LDA predicts that monoclinic Pt4SiGe3 (space group Pm, monoclinic) has a density of electronic states g(E) within roughly 0.2 eV on either side of the Fermi level of 0.261 states/eV per atom.

PBEsol predicts that orthorhombic Si5C4Ge (space group Imm2, orthorhombic) (-2% uniaxial strain along [010]) has a density of electronic states g(E) within roughly 0.2 eV on either side of the Fermi level of 0.089 states/eV per atom, an E(ε) − E(0) of 4.021 meV/atom and a longitudinal stress in uniaxial tension (+) or compression (−) of -5.438 GPa.

PBE+D3(BJ) gives rhombohedral LuLaH6 (space group R-3m, rhombohedral) (remark: doubtful) a density of electronic states g(E) within roughly 0.2 eV on either side of the Fermi level of 0.051 states/eV per atom.

PBE+D3(BJ) predicts that trigonal Sn3TeSe5 (space group P3m1, trigonal) has a density of electronic states g(E) within roughly 0.2 eV on either side of the Fermi level of 0.188 states/eV per atom.

vdW-DF-cx predicts that orthorhombic In2Zn3Ni3 (space group Pmm2, orthorhombic) has a density of electronic states g(E) within roughly 0.2 eV on either side of the Fermi level of 0.511 states/eV per atom.

WC predicts that KFeSSe (space group Cc) (+3.6% biaxial strain in the (001) plane) (remark: not the ground state) has a density of electronic states g(E) within roughly 0.2 eV on either side of the Fermi level of 0.518 states/eV per atom, a spin polarization ratio near the Fermi energy of 52.35 % and a largest local magnetic moment (spin contribution) of 2.147 μ_B.

PBEsol gives hexagonal VZr2N3 (space group P-6m2, hexagonal) (on the lattice of Nb2VN3) a density of electronic states g(E) within roughly 0.2 eV on either side of the Fermi level of 0.546 states/eV per atom.

LDA predicts that orthorhombic Mo2Ta (space group Fmmm, orthorhombic) (+1.5% biaxial strain in the (001) plane, other dimensions held) has a density of electronic states g(E) within roughly 0.2 eV on either side of the Fermi level of 0.553 states/eV per atom.

PBE predicts that B2 TiRu (space group Pm-3m) (+2.4% biaxial strain in the (111) plane) has a density of electronic states g(E) within roughly 0.2 eV on either side of the Fermi level of 0.277 states/eV per atom, an average band velocity magnitude at EF of 6.089 10⁵ m/s, an E(ε) − E(0) of 15.02 meV/atom and an average in-plane stress (tensile positive) of 7.428 GPa.

AM05 predicts that Sr2RuFeO6 (space group Fm-3m) has a density of electronic states g(E) within roughly 0.2 eV on either side of the Fermi level of 0.541 states/eV per atom, a spin polarization ratio near the Fermi energy of 38.17 % and a largest local magnetic moment (spin contribution) of 3.146 μ_B.

optB88-vdW predicts that ReSTe (space group R3m) has a density of electronic states g(E) within roughly 0.2 eV on either side of the Fermi level of 0.880 states/eV per atom and an average band velocity magnitude at EF of 2.609 10⁵ m/s.

PBEsol predicts that double perovskite Ba2FeMoO6 (space group Fm-3m) has a density of electronic states g(E) within roughly 0.2 eV on either side of the Fermi level of 0.187 states/eV per atom, a spin polarization ratio near the Fermi energy of -100 % and a largest local magnetic moment (spin contribution) of 3.658 μ_B. When Ba2FeMoO6 (Fm-3m) is measured, the ordered moment is 4.1 μB (for Fe, 10 K, neutron powder diffraction).

SCAN predicts that tetragonal CdSnSeTe (space group P4/mmm, tetragonal) has a density of electronic states g(E) within roughly 0.2 eV on either side of the Fermi level of 0.191 states/eV per atom and an average band velocity magnitude at EF of 7.388 10⁵ m/s.

PBEsol predicts that tetragonal AuInP2 (space group P-4m2, tetragonal) has a density of electronic states g(E) within roughly 0.2 eV on either side of the Fermi level of 0.234 states/eV per atom and an average band velocity magnitude at EF of 6.145 10⁵ m/s.

LDA predicts that zinc-blende gallium bismide has a density of electronic states g(E) within roughly 0.2 eV on either side of the Fermi level of 0.105 states/eV per atom.

PBE+D3 predicts that romarchite (tin(II) oxide) (-3.6% biaxial strain in the (001) plane, other dimensions held) has a density of electronic states g(E) within roughly 0.2 eV on either side of the Fermi level of 0.070 states/eV per atom, an E(ε) − E(0) of 26.11 meV/atom and an average in-plane stress (tensile positive) of -6.698 GPa.

PBE gives orthorhombic Co4YSrC4 (space group F222, orthorhombic) a density of electronic states g(E) within roughly 0.2 eV on either side of the Fermi level of 0.679 states/eV per atom.

PBE predicts that trigonal Sn3SiGe4 (space group P3m1, trigonal) has a density of electronic states g(E) within roughly 0.2 eV on either side of the Fermi level of 0.079 states/eV per atom.

LDA gives hexagonal PbInAsI2 (space group P-6m2, hexagonal) a density of electronic states g(E) within roughly 0.2 eV on either side of the Fermi level of 0.131 states/eV per atom.

r2SCAN predicts that tetragonal NbZrPb2O6 (space group P4/mmm, tetragonal) has a density of electronic states g(E) within roughly 0.2 eV on either side of the Fermi level of 0.445 states/eV per atom.

PBEsol gives tetragonal NbZrSr2O6 (space group I4/m, tetragonal) (-1.2% biaxial strain in the (100) plane) a density of electronic states g(E) within roughly 0.2 eV on either side of the Fermi level of 0.237 states/eV per atom.

LDA gives AuSbO2 (space group R-3m) (at 10 GPa) (remark: doubtful) a density of electronic states g(E) within roughly 0.2 eV on either side of the Fermi level of 0.082 states/eV per atom.

WC predicts that tetragonal V2Se5 (space group I4/mmm, tetragonal) (at 3 GPa) has a density of electronic states g(E) within roughly 0.2 eV on either side of the Fermi level of 0.691 states/eV per atom.

PBE gives hexagonal Cu6PtRh (space group P-6m2, hexagonal) a density of electronic states g(E) within roughly 0.2 eV on either side of the Fermi level of 0.545 states/eV per atom.

PBE gives tetragonal TaNb (space group P4/mmm, tetragonal) a density of electronic states g(E) within roughly 0.2 eV on either side of the Fermi level of 1.205 states/eV per atom.

PBE predicts that tetragonal Fe3Mn (space group P4/mmm, tetragonal) (-2% biaxial strain in the (110) plane) has a density of electronic states g(E) within roughly 0.2 eV on either side of the Fermi level of 1.091 states/eV per atom, an average band velocity magnitude at EF of 2.644 10⁵ m/s, a spin polarization ratio near the Fermi energy of 47.48 %, a largest local magnetic moment (spin contribution) of 2.147 μ_B, an E(ε) − E(0) of 6.878 meV/atom and an average in-plane stress (tensile positive) of -4.819 GPa.

r2SCAN gives tetragonal IrCo2 (space group I4/mmm, tetragonal) (on the lattice of Co2Cu) a density of electronic states g(E) within roughly 0.2 eV on either side of the Fermi level of 1.008 states/eV per atom, an average band velocity magnitude at EF of 3.918 10⁵ m/s, a spin polarization ratio near the Fermi energy of -32.14 % and a largest local magnetic moment (spin contribution) of 1.882 μ_B.

LDA predicts that monoclinic Ti3Hf2B2C3 (space group Cm, monoclinic) (+1% biaxial strain in the (010) plane) has a density of electronic states g(E) within roughly 0.2 eV on either side of the Fermi level of 0.312 states/eV per atom.

PBEsol gives tetragonal Hf3BC2 (space group I4/mmm, tetragonal) a density of electronic states g(E) within roughly 0.2 eV on either side of the Fermi level of 0.268 states/eV per atom.

WC predicts that Cu (space group Fm-3m) has a density of electronic states g(E) within roughly 0.2 eV on either side of the Fermi level of 0.307 states/eV per atom and an average band velocity magnitude at EF of 10.77 10⁵ m/s.

PBEsol gives monoclinic SnInAg7Au (space group Pm, monoclinic) (+1.6% uniaxial strain along [001]) a density of electronic states g(E) within roughly 0.2 eV on either side of the Fermi level of 0.322 states/eV per atom, an E(ε) − E(0) of 1.250 meV/atom and a longitudinal stress in uniaxial tension (+) or compression (−) of 1.274 GPa.

LAK gives orthorhombic PbSn2Si (space group Pmm2, orthorhombic) (remark: doubtful) a density of electronic states g(E) within roughly 0.2 eV on either side of the Fermi level of 0.083 states/eV per atom.